Calculated properties

formula; space group; system; method; volume [Å³/atom]; observed
Zr5TiN6; P-6m2; -; r²SCAN; 11.6; -
AuMg5; P-62m; -; LDA; 18.9; -
Ga₃BNP₃; Amm2; -; GGA-PBEsol; 15.5; -
PF3; Ama2; at 1 GPa; HSE06+D3(BJ); 16.2; -
CuAu-I-type MnIr; -; -; HSE06; 14.5; volume 13.53 Å³/atom (diffraction)
CsCl-type InRh; -; -; PET-OMAD-S (machine-learned potential); 16.2; volume 16.32 Å³/atom (diffraction)
Al5C3N; P63mc; +2% biaxial strain in the (0001) plane; r²SCAN; 11.7; unstrained Al5C3N (P63mc): volume 11.22 Å³/atom (diffraction)
WSc₆O₁₂; R3̄; -; r²SCAN; 11.3; volume 11.64 Å³/atom (diffraction)
In₂PN; P3m1; -; GGA-PBEsol; 20.0; -
GaIn₃Au₂Ti₂; Fmmm; -; HSE06; 18.4; -
AlB2PAs2; Imm2; +2.4% uniaxial strain along [010]; r²SCAN; 16.0; -
ZnMg2; I4/mcm; -; HSE06; 20.1; -